With r2SCAN, we obtain for Al impurity at the coincidence-matched Rh(111)/Ta(110) (bcc) heterointerface (one solute per 0.75 nm² of interface, lattice-matched at 6:5 surface cells with a 19.5° twist, mismatch strain of -0.4% and -2.4% taken up by Ta) (remark: not checked against measurements; an idealized interface, with no sites tried inside the Ta; the host has moments that may be an artifact; the conductor would break within itself first) a FS segregation energy on the Ta side of the fracture (reference: substitutional solute in bulk Rh, negative = bound) of 1.87 eV.

With ωB97M-V/SMD//B3LYP-D4, we obtain for the aqueous cleavage of the In-O bond of In(OH)2(H2O)-OIn(OH)2(H2O) (a cluster model of In2O3) by F⁻ (3 further explicit waters, etchant at 1 mol/L, a path on which the metal first binds the new group) (remark: this method missed its lab check; the change with temperature is unreliable; the metal has fewer neighbors than in many solids, so may react far more easily than its film; the metal may hold too few waters; ωB97M-V's barriers on metals are below measured ones; forms with a further bridge, which can be much lower, were left out) a Gibbs free energy of activation ΔG‡ at 80 °C for the greatest climb from the reactants or any previously reached minimum of 31.2 kJ/mol and a log10 of the Eyring rate constant per bond (s⁻¹) at 80 °C and 1 M etchant of 8.3.

Calculations on an O atom (bonded to 1 In and 2 Zn; to 1 In and 3 Zn without the defect; 3.45 Å from the defect) at an O vacancy holding one H (charge -1; as H on metal; the missing O was bonded to 2 Ga and 1 Zn; nearest metals Zn at 1.2 Å, Ga at 1.8 Å, Ga at 2.2 Å, Zn at 3.1 Å and Zn at 3.6 Å) in amorphous In-Ga-Zn-O (In:Ga:Zn = 1:3:2) with LAK on r²SCAN geometries (remark: such values missed their lab check; a learned potential made the glass; metals trap two of the electrons, and in HSE06 such forms are almost never as stable as charge +1; includes a lasting rearrangement of the glass) yield a nuclear quadrupole coupling constant C_Q of ¹⁷O of -5.37 MHz.

With r²SCAN+rVV10, we obtain for a free-standing (11-20) film of 6 cation layers cut from α (corundum, R-3c) Al2O3 (indexed on a 4.8 × 4.8 × 13.0 Å cell, bare) (remark: this method missed its lab check) an interlayer relaxation between cation layers 1 and 2 relative to the bulk (numbered from the surface, averaged over both faces) of -0.7 %, an interlayer relaxation between cation layers 2 and 3 relative to the bulk (numbered from the surface, averaged over both faces) of 0.3 % and an interlayer relaxation between cation layers 3 and 4 relative to the bulk (numbered from the surface, averaged over both faces) of 0.0 %.

Calculations on an F atom (bonded to H, and to Ru of the surface; donating an H bond to O) of intact adsorbed HF on O(2×2)/Ru(0001) surface with hcp-site O at 1/4 ML coverage (coverage = 0.99/nm2) with RPBE ΔSCF on r²SCAN+rVV10 geometries (remark: not checked against measurements) yield a F 1s core-electron binding energy shift (ΔCEBE) relative to F bound to H in an isolated HF molecule once the adsorbate-free substrate's work function is added of -2.93 eV.

With ωB97M(2)//PBE0-D3(BJ), we obtain for the gas-phase reaction Ti(C5Me5)(OMe)3 + H2O → Ti(C5Me5)(OH)(OMe)2 + MeOH (remark: not checked against measurements; the barrier from the reactants' complex may be much higher) an enthalpy of activation at 298 K (one step, relative to separated reactants) of 15.4 kJ/mol.

With PBEsol, we obtain for Cu self-diffusion along the coincidence interface of Cu(111) with C-terminated 3C-SiC(-1-1-1) (13:9 supercell match, relative rotation 13.9°, with the strain (-1.4% and -1.4%) applied to SiC) (remark: the same calculation in r2SCAN missed its lab check; an idealized interface) a Cu vacancy formation energy of 0.69 eV and a formation energy E_f of the Cu self-interstitial defect of 2.87 eV.

Calculations on gaseous SnOI2⁺ (doublet, cation of: diiodooxotin) with ωB97X-D3(BJ) yield a q_Hirshfeld(Sn) of 0.70 e, a q_Hirshfeld(O) of -0.13 e, a per-atom I Hirshfeld charge of 0.22 e, a Hirshfeld spin population on the Sn atom of 0.02, a Hirshfeld spin population on the O atom of 0.96 and an unpaired spin population on each iodine from Hirshfeld analysis of 0.01.

Calculations on a surface Co atom (bonded to 7 Si, and to Si of the adsorbate; 0.5 Å below the adsorbate-free surface's top heavy atom) beside reacted SiH3(NEt2) (split into C4H12NSi (on Co and Si) and H (on Co and Si)) on uncovered (111) face of CoSi2 with a terminal silicon–cobalt–silicon trilayer (coverage = 0.91/nm2) with r²SCAN ΔSCF on r²SCAN+rVV10 geometries (remark: its lab check passed, but had no case like this; other products may be lower) yield a Co 2p3/2 core-level shift with respect to the substrate line of 0.22 eV, an initial-state contribution to the Co 2p3/2 core-level shift relative to the substrate peak of 0.26 eV and a Co 2p3/2 core-level shift from the substrate line (final-state part only) of -0.04 eV.

With ωB97M-V/SMD//B3LYP-D4, we obtain for the Si(SiH3)3–Cl + NH3 reaction in water (Si–Cl cleavage, cluster model of Si following a halogen etch) (microsolvated by 3 extra waters, 1 mol/L etchant, associative route) (remark: this method missed its lab check; rough, as its top isn't a saddle) a gas-phase electronic contribution to the activation free energy at 25 °C of 165.7 kJ/mol, a contribution of implicit solvation to the free energy of activation at 25 °C of -185.4 kJ/mol, a ΔZPE‡ at 25 °C of 12.2 kJ/mol, a thermal enthalpy term in the activation free energy at 25 °C of -1.4 kJ/mol and an entropic contribution (−TΔS‡) to the Gibbs free energy of activation at 25 °C of 55.6 kJ/mol.

With PBEsol, we obtain for L12 MgAg3 in Pm-3m a unit-cell parameter a of 4.0791 Å. As measured, it has a = 4.109 Å (diffraction).

With r²SCAN+rVV10, we obtain for Si(110)-H surface (one H on each top Si atom) at an adsorbed HF coverage of 0.8 per nm² (1.25 nm² surface cell) (remark: a rebuilt layer, which a real surface needn't reach; from a provisional projection) an initial-state average ICOHP of the back bonds to Si left unbroken, for surface Si that gains 1 added F neighbors of -5.58 eV and a final-state average ICOHP of the unbroken back bonds to Si of surface Si atoms having 1 added F neighbours of -5.59 eV.